Computed values

With GGA-PBEsol, we obtain for trigonal IrCo2 in P-3m1 (biaxial ε∥ = +1.6%, (0001) plane) an electronic DOS in a window of about ±0.2 eV centered on the Fermi energy of 1.004 states/eV per atom, a spin polarization near the Fermi level of -21.07 %, a maximum spin magnetic moment on a single atom of 1.667 μB, an energy difference ΔE with respect to the unstrained lattice of 10.43 meV/atom and an average in-plane stress (σxx + σyy)/2 (tensile > 0) of 8.560 GPa.
With MACE-MPA-0 (machine-learned potential), we obtain for cubic AgAu2Sn in F-43m a wavenumber of the lowest-lying optical phonon at the Brillouin zone centre (negative if imaginary) of 72.98 cm^-1.
Calculations on monoclinic ordered TiS0.25SeTe0.75 in Pm with rVV10 yield a calculated E_gap of 0.0 eV.
Calculations on orthorhombic Y2Se3 in Pnma with rev-vdW-DF2 yield a calculated smallest direct gap of 0.345 eV.
Calculations on orthorhombic Ta2O5 in Cmmm (biaxial ε∥ = +1.5%, (001) plane) with PET-MAD-S 1.6 (machine-learned potential) (remark: without LO-TO splitting) yield a top zone-centre optical mode of 760 cm^-1.
With GGA-PBE, we obtain for monoclinic In2GeSiO7 in C2/m (0% unlike-species pairs, C2/m ordering) a formation energy of -1.9 eV/atom.
With LDA (VWN), we obtain for HfCo6Ge4Si2 in P-6m2 an electronic DOS in a window of about ±0.4 eV centered on the Fermi energy of 0.677 states/eV per atom.
Calculations on monoclinic ordered Sn0.5Ge0.5Bi2Te4 in C2/m with DFT-LDA (remark: doubtful: it includes the strain energy of another functional's geometry) yield a formation energy of -0.1 eV/atom.
Calculations on orthorhombic ordered Mg0.875Zn0.125Se in Cmmm with GGA-PBEsol (remark: without LO-TO splitting) yield a top zone-centre optical mode of 322 cm^-1.
With r²SCAN, we obtain for tetragonal Fe2Pt3Co3 in P4mm (remark: doubtful: it includes the strain energy of another functional's geometry) a formation energy of -0.2 eV/atom.
Calculations on P4SeS5 in Cm (at 1 GPa) with PBE+D3(BJ) yield a wavenumber of the lowest-lying optical phonon at the Brillouin zone centre (negative if imaginary) of 66.30 cm^-1.
Calculations on tetragonal CuInSn in I4mm with PBE+D3(BJ) yield an a-axis length of 3.156 Å, a lattice parameter c of 12.27 Å, a ρ of 8.073 g cm⁻³ and a mean nearest-neighbour distance of 2.845 Å.
Calculations on orthorhombic CaMnAsBr in Pmm2 with r²SCAN (remark: not the ground state; doubtful: it includes the strain energy of another functional's geometry) yield a formation energy of -1.1 eV/atom.
With PET-OMat-S (machine-learned potential), we obtain for tetragonal La2NiGeO6 in P4/mmm a bulk modulus B0 of 167 GPa.
With GFN1-xTB (tight binding), we obtain for InAl3PAs3 in R3m a volume of 23 Å³/atom.
Calculations on monoclinic Co3NiSi8 in C2/m (biaxial ε∥ = -0.5%, (001) plane) with GGA-PBE yield a volume of 13 Å³/atom.
With GGA-PBEsol, we obtain for Mn2Cu3 in C2/m (+3% biaxial strain in the (001) plane, other dimensions held) a mean nearest-neighbour distance of 2.549 Å, a shortest Cu–X distance (X in the first shell) of 2.540 Å and a distance from Cu to its farthest first-shell neighbor of 2.707 Å.
Calculations on trigonal Ga3AlN3P in P3m1 with PET-MAD-S 1.6 (machine-learned potential) yield a bulk modulus B0 of 151 GPa.
With GGA-PBEsol, we obtain for Y2ScAlO6 in P-6m2 (-0.5% biaxial strain in the (0001) plane) a wavenumber of the lowest-lying optical phonon at the Brillouin zone centre (negative if imaginary) of 101.2 cm^-1.
Calculations on hexagonal PtPdSi in P63/mmc with optB88-vdW yield an electronic DOS in a window of about ±0.2 eV centered on the Fermi energy of 0.467 states/eV per atom.
With PET-OMat-S (machine-learned potential), we obtain for orthorhombic ordered Hf0.5Ti0.5Ta0.5Nb0.5O4 in Cmm2 a volume of 12 Å³/atom.
With GGA-PBE, we obtain for Lu2Si2O7 in C2/m (on the lattice of In2Si2O7) a wavenumber of the lowest-lying optical phonon at the Brillouin zone centre (negative if imaginary) of 86.41 cm^-1.
Calculations on tetragonal TiPdGe in P4/nmm with TPSS (remark: doubtful: it includes the strain energy of another functional's geometry) yield a formation energy of -0.5 eV/atom.
Calculations on rhombohedral B2NP in R3m (biaxial ε∥ = +1%, (0001) plane) with SevenNet-0 (machine-learned potential) yield a volume of 9 Å³/atom.
With GGA-PBEsol, we obtain for CoZnTe2 in P-4m2 (-1.5% biaxial strain in the (001) plane) an out-of-plane strain ε⊥ for the (001) orientation of 1.884 %.
With PBE+D3(BJ), we obtain for HfSnS2Se2 in P2/m (+3% biaxial strain in the (100) plane, other dimensions held) (remark: without LO-TO splitting) a top zone-centre optical mode of 281 cm^-1.
Calculations on orthorhombic InGaAlSb3 in Imm2 with PBE+D3 yield a volume of 32 Å³/atom.
With DFT-LDA, we obtain for Fe3Co3Si2 in R3m (+1% biaxial strain in the (0001) plane, other dimensions held) a magnetic moment of 1.2 Bohr magnetons per atom. When unstrained Fe1.5Co1.5Si (alloy, Fm-3m) is measured, the saturation moment per atom is 1.405 μB (1.8 K, SQUID magnetometry).
With MACE-MPA-0 (machine-learned potential), we obtain for rhombohedral ZrCoGe2Si2 in R3m a volume of 16 Å³/atom.
With MACE-MPA-0 (machine-learned potential), we obtain for cubic AgTe3 in Im-3m a polycrystalline P-wave velocity of 3.224 km s⁻¹, an isotropic aggregate VS of 1.661 km s⁻¹ and a θD from the mean sound velocity of 180.3 K.
With RPBE, we obtain for WVS2Se2 in P-6m2 an electronic DOS in a window of about ±0.2 eV centered on the Fermi energy of 0.225 states/eV per atom, a spin polarization near the Fermi level of -8.94 % and a maximum spin magnetic moment on a single atom of 0.758 μB.
Calculations on HfZrS4 in Pmmn with GGA-PBEsol yield a volume of 20 Å³/atom.